Computed values

Crystal, Space group, Case, Method, Remark, Result, expt.
Ag5InPO6, "P312, #149", in the Ag5InAsO6 lattice, PBEsol, -, mean distance to the closest neighbouring atom 2.013 Å; average distance from the P site to its 6 nearest neighbors 1.775 Å, -
sphalerite zinc telluride, -, -, PBEsol, doubtful, ⟨ε∞⟩ 9.112; directionally averaged long-wavelength refractive index 3.019, "electronic permittivity = 7.3 (zincblende), refractive index = 2.8 (zincblende, at 1030 nm)"
ordered Hf0.5Ti0.5O2, "P-4m2, #115", at 12 GPa, PBEsol, -, mean atomic volume 9.7 Å3/atom, -
InAg3O2, "R-3m, #166", at 7.5 GPa, PBEsol, -, a 5.826 Å; c 10.11 Å; ρ_calc 7.891 g/cm³; mean distance to the closest neighbouring atom 2.081 Å; average distance from the Ag site to its 2 nearest neighbors 2.062 Å, -
AgCrSeTe, R3m, -, HSE06, -, total magnetic moment per atom 0.75 μB/atom, -
ordered Sn0.5Si1.5GeC, "Pmm2, #25", (001)-plane biaxial strain: +3%, SCAN, -, calculated VBM–CBM gap 0.00 eV, -
MnInGaO4, "R3m, #160", -, SevenNet-l3i5 (machine-learned potential), not the ground state, arithmetic mean of the Voigt and Reuss shear moduli 39.73 GPa; isotropic Young's modulus in the Voigt–Reuss–Hill (VRH) scheme 108.6 GPa; elastic stiffness constant C11 184.6 GPa; elastic stiffness constant C12 102.2 GPa; elastic stiffness constant C13 107.9 GPa; elastic stiffness constant C33 217.2 GPa, -
LiAgFeO2, "C2/c, #15", -, r2SCAN, -, total magnetic moment per atom 0.00 μB/atom, -
IrCuAl2, "Cmme, #67", (010)-plane biaxial strain: -1.2%, PBEsol, -, a 5.006 Å; b lattice parameter 8.108 Å; c 5.138 Å; ρ_calc 9.865 g/cm³; mean distance to the closest neighbouring atom 2.514 Å; minimum first-shell coordination distance d_min of Ir 2.525 Å, "IrCuAl2 (Cmme): a = 5.065 Å (X-ray powder diffraction, on the paper's own axes)"
ordered Sc0.25Al0.75N, "Pm, #6", -, r2SCAN, -, calculated VBM–CBM gap 4.15 eV, -
CdMnS2, "R-3m, #166", -, MACE-MPA-0 (machine-learned potential), -, elastic stiffness constant C44 25.17 GPa; ω_max(Γ) of the simulation cell 257.3 cm^-1; Hill-averaged Poisson ratio 0.339; polycrystalline longitudinal sound velocity 4.667 km/s; shear sound speed (polycrystalline) 2.302 km/s; Debye temperature from elastic constants 286.3 K, -
InGaAl2O6, R3, -, PBE+D3(BJ), doubtful: it includes the strain energy of another functional's geometry, formation energy per atom -2.36 eV atom⁻¹, -
ordered Ge0.5Si2.5N4, "Pm, #6", "+1.6% biaxial strain in (001), no Poisson relaxation", GFN1-xTB (tight binding), -, calculated min. direct gap 3.764 eV, -
ordered ScGa0.5Al0.5O3, "R3, #146", -, MACE-MPA-0 (machine-learned potential), -, elastic stiffness constant C44 83.15 GPa; Hill-averaged Poisson ratio 0.286; polycrystalline longitudinal sound velocity 8.075 km/s; shear sound speed (polycrystalline) 4.423 km/s; Debye temperature from elastic constants 670.4 K, -
FeBr2 (iron dibromide), "P42/mnm, #136", -, AM05, not the ground state, mean atomic volume 24.0 Å3/atom, "FeBr2 (P-3m1): volume = 25.63 Å³/atom (293 K, diffraction)"
Al5P3As2, I-4m2, -, PBE, -, bulk modulus K 76 GPa, -